Calculations on ordered Hg₀.₂₅Cd₀.₇₅S in R3m with GAM yield an electron effective mass m* of 0.11 m_0.

With PET-MAD-S 1.6+D3(BJ) (machine-learned potential), we obtain for In₄PAsBiSb in Pm a volume of 31.0 A^3/atom.

With DFT-r2SCAN, we obtain for Hf₃CdHg₂Ga₆ in C2/m (under an applied pressure of 12 GPa) a volume of 16.5 A^3/atom.

Calculations on In₂Al₄N₅P in P3m1 with MACE-MPA-0 (machine-learned potential) yield a Hill shear modulus of 51.57 GPa, a VRH Young's modulus of 137.5 GPa, an elastic stiffness coefficient c11 of 206.1 GPa, an elastic stiffness coefficient c12 of 86.59 GPa, an elastic stiffness coefficient c13 of 102.3 GPa and an elastic stiffness coefficient c33 of 253.4 GPa.

With r²SCANh, we obtain for Ba₂TlNbO₆ in I4/m a computed E_g^dir of 3.646 eV.

With DFT-r2SCAN, we obtain for ZrPt₆Ag in P4/mmm (-2.4% (001) biaxial strain) a computed energy gap of 0.00 eV.

With DFT-PBEsol, we obtain for wurtzite ZnTe in P63mc (+3% biaxial strain in the (11-20) plane) a computed E_g^dir of 0.889 eV. Measurements on ZnTe (P63mc) find a band gap of 2.3 eV (nanostructure, micro-photoluminescence of single nanowires at room temperature).

With DFT-HSE06, we obtain for V2CrCu in P4/mmm a computed energy gap of 0.00 eV.

Calculations on KO in Cmce with DFT-HSE06 yield a computed E_g^dir of 4.111 eV and a directional harmonic mean hole mass ⟨1/m_h*⟩⁻¹ of 4.004 m_0.

With r²SCAN+rVV10, we obtain for YAgGa in C2/m a volume of 20.7 A^3/atom.

With PBEsol+DMFT, we obtain for SrPd₂O₆ in P3̄1m a largest local d moment surviving at long times in the paramagnet of 0.137 μ_B, a maximum short-time (τ = 0) d-shell moment of 1.246 μ_B and a mass enhancement factor of 1.071.

With DFT-PBEsol, we obtain for Zr2Nb3CrN6 in P3m1 an electronic density of states near the Fermi level (within about 0.4 eV) of 0.413 states/eV per atom, a spin polarisation near the Fermi level of -4.63 % and a highest spin moment of any atom of 1.895 μ_B.

Calculations on Cd₄SnTe₅ in Imm2 with GLLB-SC yield a computed E_g^dir of 1.923 eV.

With DFT-PBEsol, we obtain for Cu3Pb in R-3m a formation energy per atom of 0.13 eV atom⁻¹.

With SevenNet-0 (machine-learned potential), we obtain for Hf₄CO in I4₁md a formation energy per atom of -1.18 eV atom⁻¹.

Calculations on Zn₃CdGe₄As₆Sb₂ in P1 with SevenNet-0 (machine-learned potential) yield a volume of 25.5 A^3/atom.